Q: What does rev-vdW-DF2 give for ordered PdSe$_{1.5}$S$_{0.5}$ in P2$_{1}$ (-1% uniaxial strain parallel to [010])?
A: The V/N is 20.9 Å³ per atom.

Task: estimate the r²SCAN result for Sn$_{2}$WSiO$_{8}$ in R3m.
Answer: V/N 26.5 Å³ per atom

Q: What does GGA-PBE give for ScInAlN$_{3}$ in P3m1?
A: The enthalpy of formation is -0.83 eV per atom.

Q: What does r²SCAN+D3(BJ)-ATM+SOC give for cubic perovskite AlLaO$_{3}$ (+1% uniaxial strain parallel to [110])?
A: The V/N is 10.9 Å³ per atom.
Experiment gives unstrained AlLaO3 (Pm-3m) a volume of 11.11 Å³/atom (diffraction).

Q: What does WC give for CaZn$_{3}$O$_{4}$ in Amm2?
A: The enthalpy of formation is -1.93 eV per atom.

Q: What does GGA-PBE give for W$_{5}$Re$_{12}$Mn$_{12}$ in R3m?
A: The magnetic moment per atom is 0.02 μB/atom.

Q: What does Tersoff (force field) give for ordered Ge$_{0.8125}$Si$_{0.1875}$ in Cm?
A: The V/N is 22.1 Å³ per atom.

Q: What does PET-OMat-S (machine-learned potential) give for In4GaAl3N8 in Cm (+1% biaxial strain in the (001) plane, other dimensions held)?
A: The energy relative to the unstrained structure is 2.817 meV per atom and the average in-plane stress (tensile positive) is 3.283 GPa.

Task: estimate the GLLB-SC result for Zn3SSeTe in No. 156 (ε_biax = +1.5% in the (0001) plane).
Answer: average electron effective mass 0.12 m₀

Q: What does r²SCAN give for a sheet of SnO2 (on the lattice of PtO2)?
A: The E$_{vac}$ − E$_{CBM}$ is 5.15 eV.

Q: What does GGA-PBE give for YScInN$_{3}$ in P3m1 (biaxial ε$_{∥}$ = -1.5%, (0001) plane)?
A: The static dielectric constant κ is 46.6.

Q: What does GGA-PBEsol give for a sheet of NbSnTe4?
A: The average nearest-neighbour interatomic distance is 2.805 angstrom, the out-of-plane distance between the outermost atoms is 3.498 angstrom, the cell parameter a is 3.665 angstrom, the length of lattice vector b is 7.307 angstrom and the ⟨d⟩ from the Te site to its 3 NNs is 2.872 angstrom.

Task: estimate the PBE0 result for calcite-type scandium borate (6 GPa).
Answer: calculated E$_{gap}$ 7.13 eV

Task: estimate the GGA-PBEsol result for AuCu$_{5}$Sn$_{4}$Bi$_{2}$ in Cm (biaxial ε$_{∥}$ = -1.5%, (001) plane).
Answer: mean density of states in a window of roughly ±0.4 eV centred on E$_{F}$ 0.372 states/eV per atom and average in-plane stress (tensile positive) -2.396 GPa

Q: What does r²SCAN+D3(BJ) give for Pt2Se3Te in P-3m1?
A: The calculated E$_{gap}$ is 0.00 eV.

Task: estimate the PET-MAD-S 1.6 (machine-learned potential) result for ordered GaP$_{0.5}$Sb$_{0.5}$ in Ima2.
Answer: enthalpy of formation -0.30 eV per atom

Q: What does LDA give for TiLi$_{2}$Al in Fm$\bar{3}$m?
A: The V/N is 14.0 Å³ per atom.

Q: What does r²SCAN give for Hf2Ti3N5 in Immm (-0.8% biaxial strain in the (001) plane)?
A: The longest Hf–X distance (X = first-shell neighbor) is 2.249 angstrom and the relative change in the (001) interplanar spacing is 0.528 %.

Task: estimate the revPBE result for HgBiO$_{2}$ in P4mm (2 GPa).
Answer: calculated E$_{gap}$ 0.00 eV

Task: estimate the PET-OMat-S (machine-learned potential) result for TiWMoC2 in R3m.
Answer: V/N 11.8 Å³ per atom

Task: estimate the GGA-PBEsol result for AuAgI2 in R3m.
Answer: D$_{calc}$ 6.942 g/cm³, average nearest-neighbour interatomic distance 2.784 angstrom, cell parameter a 4.566 angstrom, c lattice constant 22.20 angstrom and ⟨d⟩ from the Ag site to its 4 NNs 2.799 angstrom

Q: What does r²SCANh give for ordered Zr$_{0.5}$Ti$_{0.5}$O$_{2}$ in Cmmm (biaxial ε$_{∥}$ = +1%, (001) plane)?
A: The calculated E$_{gap}$ is 3.31 eV.
As measured, unstrained Zr0.5Ti0.5O2 (alloy, Pbcn) has a band gap of 3.65 eV (diffuse reflectance at room temperature).

Q: What does WC give for 6H-silicon carbide in P6$_{3}$mc (remark: doubtful: it includes the strain energy of another functional's geometry)?
A: The enthalpy of formation is -0.26 eV per atom.
In the lab, it shows a formation enthalpy of -65.2 kJ/mol, or -0.338 eV/atom (6H, 298 K).

Task: estimate the GGA-PBEsol result for Ba2TiZrO6 in P4/mmm (at 12 GPa).
Answer: volume strain ε$_{V}$ -6.018 %